Experimentally, AlN (F-43m) has a smallest direct gap of 5.93 eV (film, spectroscopic ellipsometry). GW (G0W0@PBE) predicts that layered hexagonal AlN (P63/mmc) (started as P63/mmc) has a theoretical smallest direct gap of 4.765 eV.
DFT (r2SCAN) predicts that Mg4TiSnO8 (F-43m) has a theoretical smallest direct gap of 3.720 eV.
HSE03 gives TiSi2O6 (C222) (at 4 GPa) a theoretical smallest direct gap of 5.769 eV.
DFT (LDA) predicts that ZnSiN2 (zinc silicon nitride) (No. 156) (+1.2% biaxial strain in the (0001) plane) has a theoretical smallest direct gap of 1.009 eV.
GW (G0W0@PBE) gives Ge3SiO8 (No. 148) (+2.4% biaxial strain in the (0001) plane) a theoretical smallest direct gap of 2.669 eV.
hybrid DFT (HSE06) predicts that a nanosheet of In5GaTe4Se2 has a theoretical smallest direct gap of 2.460 eV.
In experiments on KMgBi (P4/nmm), the band gap is 0.02 eV (single crystal, 5.2 K, scanning tunnelling spectroscopy). PBE0@PBE predicts that KMgBi (No. 129) has a theoretical smallest direct gap of 1.636 eV.
WC gives Mg3Zn5O8 (No. 6) (-1% biaxial strain in the (001) plane) a theoretical smallest direct gap of 1.608 eV.
When unstrained CdTe (F-43m) is measured, the band gap is 1.45 eV (bulk). DFT-PBE predicts that zinc-blende cadmium telluride (No. 216) (+2.4% biaxial strain in the (001) plane) has a theoretical smallest direct gap of 0.424 eV.
DFT-PBEsol predicts that a nanosheet of In2SbAsSe3Te3 has a theoretical smallest direct gap of 0.714 eV.
Measurements on NaNbO3 (Pbcm) find a smallest direct gap of 4.45 eV (295 K, spectroscopic ellipsometry). HSE06@PBE predicts that ilmenite-type sodium niobate has a theoretical smallest direct gap of 6.137 eV.
When unstrained ZnS (4H, P63mc) is measured, the band gap is 3.85 eV. HSE06@PBE predicts that 4H-zinc sulfide (+1% biaxial strain in the (0001) plane) has a theoretical smallest direct gap of 3.523 eV.
LAK gives BaPbTi2O6 (No. 123) (-2.25% biaxial strain in the (001) plane) a theoretical smallest direct gap of 2.533 eV.
GW (G0W0@PBE) predicts that InScN2 (No. 156) has a theoretical smallest direct gap of 2.037 eV.
HSE06@PBE gives CdGeSb2Se5 (No. 156) (+1% biaxial strain in the (0001) plane, other dimensions held) (remark: doubtful: the step to a band edge, which was taken from another method's bands, may not hold here) a theoretical smallest direct gap of 0.559 eV.
When MgZnO2 (alloy, P63mc) is measured, the band gap is 4.5 eV (film). PBE+D3(BJ)-ATM gives MgZnO2 (No. 115) (at 5 GPa) a theoretical smallest direct gap of 2.078 eV.
DFT-PBEsol predicts that a sheet of Sb2SeTe2 (+0.5% uniaxial strain along a shortest lattice vector) has a theoretical smallest direct gap of 0.830 eV.
HSE03 gives a sheet of Hf3ZrSe8 (+1.5% uniaxial strain along a shortest lattice vector) a theoretical smallest direct gap of 1.095 eV.
SCAN gives LuTaO4 (lutetium tantalate) (No. 115) (at 20 GPa) a theoretical smallest direct gap of 2.897 eV.
DFT-PBEsol gives BaPbZr2O6 (P4/mmm) a theoretical smallest direct gap of 3.450 eV.
HSE06@PBE gives 3R-silver aluminate (-3.6% uniaxial strain along [0001]) a theoretical smallest direct gap of 4.062 eV.
revPBE+D3(BJ) gives a nanosheet of CaH2O2 (+0.75% biaxial strain in its plane) a theoretical smallest direct gap of 3.723 eV.
GW (G0W0@LDA) gives CdZnS2 (No. 156) a theoretical smallest direct gap of 2.329 eV.
MS2 gives Na2AgInP2 (No. 115) (remark: doubtful: the gap is so narrow that the bands may be crossed or inverted) a theoretical smallest direct gap of 0.017 eV.